PtTe5 [Cmmm] by r²SCAN → a-axis lattice constant 4.038 Å, b 15.47 Å, lattice parameter c 6.084 Å
U2BiN2 [I4/mmm] by GGA-PBEsol → a-axis lattice constant 3.853 Å, lattice parameter c 12.32 Å, density ρ 12.95 g/cm^3, nearest-neighbor distance averaged over all atoms 2.456 Å, shortest interatomic distance 2.231 Å [experiment: a = 3.929, c = 12.548 Å (diffraction)]
ZrTiAs2 [P6_3mc, No. 186] by r²SCAN → a-axis lattice constant 3.741 Å, lattice parameter c 12.46 Å, density ρ 6.354 g/cm^3, nearest-neighbor distance averaged over all atoms 2.607 Å, shortest interatomic distance 2.539 Å
ScNiAl4 [P21/m], Hg substituting for Al (4-fold site), 1 in 16 by r²SCAN → a-axis lattice constant 3.981 Å, b 6.566 Å, lattice parameter c 7.729 Å, average distance from the dopant site to its 4 nearest neighbors 2.622 Å, per-atom volume change ΔV/V0 1.609 %
Ba2Ru7O18 [P-1, No. 2] by r²SCAN → a-axis lattice constant 6.756 Å, b 7.124 Å, lattice parameter c 7.537 Å
Zr3GeO8 [I-42m], Re substituting for Zr (4-fold site), 1 in 12 by HSE → a-axis lattice constant 4.989 Å, lattice parameter c 10.43 Å, average distance from the dopant site to its 4 nearest neighbors 1.961 Å, per-atom volume change ΔV/V0 -0.749 %
Ta2CrB2 [P4/mbm], Mn substituting for Cr, 1 in 6 by r²SCAN → a-axis lattice constant 5.902 Å, lattice parameter c 3.229 Å, average distance from the dopant site to its 4 nearest neighbors 2.386 Å, per-atom volume change ΔV/V0 -0.288 %
GaAlP2 [C2, No. 5] by r²SCAN → a-axis lattice constant 7.728 Å, b 21.87 Å, lattice parameter c 5.461 Å
Na2PbCdCl6 [R3, No. 146] by r²SCAN → a-axis lattice constant 6.990 Å, lattice parameter c 18.86 Å
IrPt2Al3 [Fmmm, No. 69], Al-site Zn (Zn_Al) (next to 4 Al, 2 Ir and 6 Pt), 1/12 substitution by r²SCAN → a-axis lattice constant 5.699 Å, b 5.699 Å, lattice parameter c 20.85 Å, average distance from the dopant site to its 12 nearest neighbors 2.747 Å, per-atom volume change ΔV/V0 -0.423 %
La5Rh2In [Fmmm, No. 69], Rh-site Pt (Pt_Rh), 1/8 substitution by GGA-PBEsol → a-axis lattice constant 11.34 Å, b 11.23 Å, lattice parameter c 13.99 Å, average distance from the dopant site to its 9 nearest neighbors 3.082 Å, per-atom volume change ΔV/V0 0.311 %
VNi2Zn [P4/mmm], Cd substituting for Zn, 1 in 8 by r²SCAN → a-axis lattice constant 2.578 Å, lattice parameter c 7.092 Å, average distance from the dopant site to its 12 nearest neighbors 2.606 Å, per-atom volume change ΔV/V0 1.791 %
vanadium oxyphosphate, sheet by HSE → a-axis lattice constant 6.150 Å, vertical distance between the top and bottom atoms 2.114 Å
InBiTe [Pnma, No. 62] by r²SCAN → a-axis lattice constant 17.43 Å, b 4.432 Å, lattice parameter c 5.605 Å, density ρ 6.926 g/cm^3, nearest-neighbor distance averaged over all atoms 2.877 Å, shortest interatomic distance 2.862 Å
Lu2S2Te [Immm] by HSE → a-axis lattice constant 4.099 Å, b 5.266 Å, lattice parameter c 13.22 Å, density ρ 6.302 g/cm^3, nearest-neighbor distance averaged over all atoms 2.742 Å, shortest interatomic distance 2.674 Å
Ca3Pd2Au, (110) film, about 7 Å thick by GGA-PBEsol → a-axis lattice constant 4.942 Å, b 10.56 Å, nearest-neighbor distance averaged over all atoms 2.940 Å, vertical distance between the top and bottom atoms 5.069 Å
Ni6ZnAl8 [R-3], Cd substituting for Al (11-fold site), 1 in 16 by r²SCAN → a-axis lattice constant 6.956 Å, lattice parameter c 14.73 Å, average distance from the dopant site to its 11 nearest neighbors 2.732 Å, per-atom volume change ΔV/V0 1.463 %
Ga7P6As [R3m, No. 160], Ga-site Si (Si_Ga) (site 6 of 7), 1/21 substitution by r²SCAN → a-axis lattice constant 3.873 Å, lattice parameter c 66.35 Å, average distance from the dopant site to its 4 nearest neighbors 2.312 Å, per-atom volume change ΔV/V0 -0.263 %
NiS6F2 [C2/m, No. 12], F-site O (O_F), 1/8 substitution by r²SCAN+rVV10 → a-axis lattice constant 7.779 Å, b 11.18 Å, lattice parameter c 4.049 Å, average distance from the impurity site to its closest neighbour 1.688 Å, per-atom volume change ΔV/V0 -0.315 %
BaCaCu2Si2 [P-3m1], Al substituting for Si, 1 in 8 by r²SCAN → a-axis lattice constant 4.120 Å, lattice parameter c 9.291 Å, average distance from the dopant site to its 3 nearest neighbors 2.482 Å, per-atom volume change ΔV/V0 1.044 %
CsMnF4 [P4/n] by HSE → a-axis lattice constant 8.042 Å, lattice parameter c 6.409 Å [experiment: a = 7.915 Å (24.3 K)]
Cd5HgSbSe5 [R3], far pair by r²SCAN → a-axis lattice constant 7.581 Å, lattice parameter c 43.27 Å, minimum distance between the two antimony atoms 8.435 Å
cadmium diarsenide [I4_122, No. 98] by r²SCAN → a-axis lattice constant 8.051 Å, lattice parameter c 4.708 Å [experiment: a = 7.95, c = 4.68 Å (tetragonal)]
Ag12Ga3Sn [P4/mmm, No. 123], Ga-site Pb (Pb_Ga) (site 2 of 2), 1/6 substitution by r²SCAN (remark: doubtful: the k-mesh, or the interpolation on it, may be too coarse) → a-axis lattice constant 4.321 Å, lattice parameter c 15.30 Å, average distance from the dopant site to its 12 nearest neighbors 3.019 Å